OsGe2 (C2/m)
functional: optB86b-vdW
formation energy from the elements: -0.08 eV atom⁻¹

Tb3Fe5O12 (Ia-3d)
functional: DFT (PBEsol)
G (polycrystalline average): 69.7 GPa
Young's modulus (isotropic average): 183 GPa
Poisson's ratio (polycrystalline average): 0.312
elastic modulus C11: 258 GPa
elastic modulus C12: 115 GPa
elastic modulus C13: 115 GPa

Ti3SiC2 (P6_3/mmc)
functional: PBE+D3
lattice parameter a: 3.037 Å
lattice constant c: 17.528 Å
lab value: a = 3.067 Å

Cs2ZnGe3S8 (P2_1/c)
functional: r2SCAN0
remark: it relaxed far from the starting structure
theoretical band-gap energy: 4.34 eV
lab value: Cs2ZnGe3S8 (phase not stated): band gap = 3.32 eV

β-CdP2 (P4_32_12)
functional: r2SCAN0
clamped-ion dielectric permittivity ε(∞): 7.71
lab value: CdP2 (tetragonal): electronic permittivity = 7.7 (single crystal, along c, 300 K, infrared reflectivity oscillator fit)

rock-salt AgCl
functional: DFT-LDA
clamped-ion dielectric permittivity ε(∞): 5.86
lab value: electronic permittivity = 4 (square of refractive index)

PbBrF (P4/nmm)
functional: vdW-DF3-opt2
average volume per atom: 22.1 Å^3/atom
lab value: volume = 22.10 Å³/atom (diffraction)

zinc-blende BP (F-43m), r2SCAN-optimized structure
functional: HISS
theoretical band-gap energy: 2.35 eV
lab value: band gap = 2.1 eV (zincblende, 300 K)

TaCl3 (C2/m)
functional: r2SCAN0
formation energy from the elements: -1.49 eV atom⁻¹
lab value: TaCl3 (phase not stated): formation enthalpy = -540 kJ/mol (nonstoichiometric phase)

Pb2(VO)3(SeO3)5 (Pnma)
functional: r2SCAN meta-GGA
theoretical smallest valence-to-conduction band separation at the same k-point: 1.83 eV

Na3MoO4Cl (P4/nmm), r2SCAN-optimized structure
functional: r2SCANh
theoretical band-gap energy: 5.66 eV

Bi2WO6 (Pca21)
functional: optB88-vdW
lattice parameter a: 5.495 Å
lattice parameter b: 16.618 Å
lattice constant c: 5.492 Å
lab value: a = 5.434, b = 16.432, c = 5.456 Å (296 K, diffraction, on the paper's own axes)

SrFe12O19 (P63/mmc)
functional: r2SCAN0
formation energy from the elements: -2.14 eV atom⁻¹

β-AgI (P6_3mc)
functional: r2SCAN+rVV10, corrected for spin-orbit coupling
formation energy from the elements: -0.23 eV atom⁻¹
lab value: formation enthalpy = -62 kJ/mol (at 298 K, from a thermochemical table)

Pd2ZrIn (Fm-3m)
functional: optB88-vdW
average volume per atom: 18.1 Å^3/atom

L12 CoPt3
functional: HSE06 hybrid DFT
magnetic moment: 0.84 μB per atom
lab value: saturation moment per atom = 0.61 μB